Computed values

[PET-OMat-S (machine-learned potential)] Cs4PbSnSe6 [Cm], +3% biaxial strain in the (001) plane: cell volume per atom = 45 Å³ per atom
[GFN1-xTB (tight binding)] orthorhombic ordered W0.75Mo0.25S2 [Imm2], under +1.5% shear between [100] and [010]: calculated direct gap Eg,dir = 1.784 eV; vs observed: W0.75Mo0.25S2 (alloy, P63/mmc): band gap 2.27 eV (1 layer, 300 K, scanning tunnelling spectroscopy)
[PBE+D3(BJ)] Na3Cl2F [I4/mmm] (remark: doubtful: it includes the strain energy of another functional's geometry): heat of formation = -2.2 eV/atom
[vdW-DF-cx] hexagonal ordered InSe0.5S0.5 [P-6m2], external pressure of 1.5 GPa: calculated direct gap Eg,dir = 0.474 eV
[PET-MAD-S 1.6 (machine-learned potential)] tetragonal CsCuN2Zr [P-4m2]: lowest q = 0 optical phonon frequency ν_opt (minus sign if imaginary) = 56.41 cm^-1
[rev-vdW-DF2] hexagonal MoTe8Ti2W [P-6m2], under uniaxial strain of +1.6% in the [1-100] direction: electronic DOS in a window of about ±0.4 eV centered on the Fermi energy = 0.412 states/eV per atom, E_strained − E_unstrained = 1.645 meV/atom, uniaxial stress σ (positive in tension) = 1.359 GPa
[PET-OMAD-S+D3(BJ) (machine-learned potential)] hexagonal ordered W0.5Mo0.5S2 [P-6m2], ε = +2% along [11-20], all other strain components zero (remark: without LO-TO splitting): maximum zone-center phonon frequency (no LO-TO splitting) = 460 cm^-1
[WC] PbSiO3 [Pm-3m], +1.6% biaxial strain in the (111) plane: calculated E_gap = 1.0 eV